Simulation summary

Compound & Space group & System & Functional & Remark & Result & experiment \\
\hline
TaNbWC$_3$ & #107 & - & PET-MAD-S 1.6 (machine-learned potential) & - & formation energy per atom -0.40 eV atom⁻¹ & - \\
Sr$_4$TeSe$_3$ & #221 & - & DFT (PBEsol) & - & atomic volume 31.5 Å³ per atom & - \\
NbWS$_4$ & #59 & 2D slab, 1-layer & PBE+D3(BJ) & - & average distance from each atom to its closest neighbor 2.422 Å; out-of-plane distance between the outermost atoms 3.149 Å; a-axis length 3.243 Å; length of lattice vector b 5.629 Å & - \\
PtCuAl3 & P3m1 & (11-20) surface, 4.2 Å film & DFT (PBE) & - & E$_{vac}$ − E$_F$ 4.64 eV & - \\
Ba$_3$ZrSn$_2$O$_9$ & #164 & - & DFT-LDA & doubtful: it includes the strain energy of another functional's geometry & E$_{mix}$ (ref. BaSnO$_3$ and BaZrO$_3$, both Pm-3m) -22.80 meV/atom & - \\
Zr$_2$TiS$_3$Se$_3$ & #146 & 2D slab, number of layers: 2 & PBE+D3(BJ) & - & cleaving energy 0.47 J/m2 & - \\
α-tin monoxide & - & 2D slab, number of layers: 4 & rev-vdW-DF2 & - & cleaving energy 0.42 J/m2 & - \\
LiPt & #221 & neutral Li-site vacancy, 32-site supercell & DFT (PBE) & - & density of states within about 0.4 eV of the Fermi energy 0.437 states/eV per atom & - \\
Li$_2$TaNbO$_6$ & #146 & - & r2SCAN meta-GGA & doubtful: it includes the strain energy of another functional's geometry & E$_{mix}$ (ref. LiTaO$_3$ and LiNbO$_3$, both R3c) 2.119 meV/atom & - \\
Cd2ZnS3 & P3m1 & (11-20) surface, 4.1 Å film & PBE+D3(BJ) & - & electron affinity χ 3.77 eV & - \\
GeSi4 & C2/m & (100) surface, 5.6 Å film, hydrogen-capped & DFT-LDA & - & electron affinity χ 3.33 eV & - \\
TaNb & #221 & - & WC & - & density of states within about 0.4 eV of the Fermi energy 1.367 states/eV per atom & - \\
C15 HfZn2 & Fd-3m & Zr substituting for Hf, 1 in 8 & r2SCAN meta-GGA & - & density of states within about 0.4 eV of the Fermi energy 0.876 states/eV per atom & - \\
Sn$_2$Si$_4$C$_5$Ge & #156 & neutral Si-site vacancy (site 1 of 4), 36-site supercell & DFT-LDA & - & density of states within about 0.4 eV of the Fermi energy 0.113 states/eV per atom & - \\
indium arsenide (InAs) & - & (110) surface slab, film thickness ~9 Å & HSE03 & - & computed energy gap 1.36 eV & - \\
Mo$_2$S$_3$Se & #6 & - & r²SCAN+D3(BJ) & - & a-axis length 5.544 Å; length of lattice vector b 3.204 Å; cell length c 6.524 Å & - \\
Sr$_2$HfTiO$_6$(100) & #87 & 8.4 Å thick film & DFT (PBE) & doubtful: it includes the strain energy of another functional's geometry & E$_{surf}$ 1.09 J/m2 & - \\
GaAlP$_2$(100) & #115 & 17.5 Å thick film & DFT (PBE) & - & E$_{surf}$ 0.83 J/m2 & - \\
In$_4$Y$_2$ScAlN$_8$ & #156 & - & DFT (PBEsol) & - & density 5.598 g/cm³; average distance from each atom to its closest neighbor 2.107 Å; a-axis length 3.539 Å; cell length c 22.45 Å; average nearest-neighbor distance around Al (CN = 4) 2.045 Å; average nearest-neighbor distance around Sc (CN = 4) 2.119 Å & - \\
scandium niobate (ScNbO$_4$) & #31 & (100) surface, 10.2 Å thick film & DFT (PBEsol) & - & computed energy gap 2.51 eV & bulk ScNbO4 (monoclinic wolframite-type, P2/c): band gap 4.8 eV (powder, UV-vis diffuse reflectance) \\
AlGaAs$_2$ & #8 & - & MACE-MPA-0 (machine-learned potential) & - & atomic volume 23.6 Å³ per atom & - \\
cristobalite-type germanium dioxide(100) & #92 & 10.0 Å thick film & DFT (PBE) & - & electron affinity χ 5.38 eV & - \\
NbZrCN(110) & #123 & 9.0 Å thick film & DFT (PBEsol) & - & density of states within about 0.2 eV of the Fermi energy 0.406 states/eV per atom & - \\
HfZrSi2O8 & I-4m2 & neutral Si vacancy (site 2 of 2), 36-atom cell, from the pure elements & DFT (PBEsol) & - & formation enthalpy 15.22 eV & - \\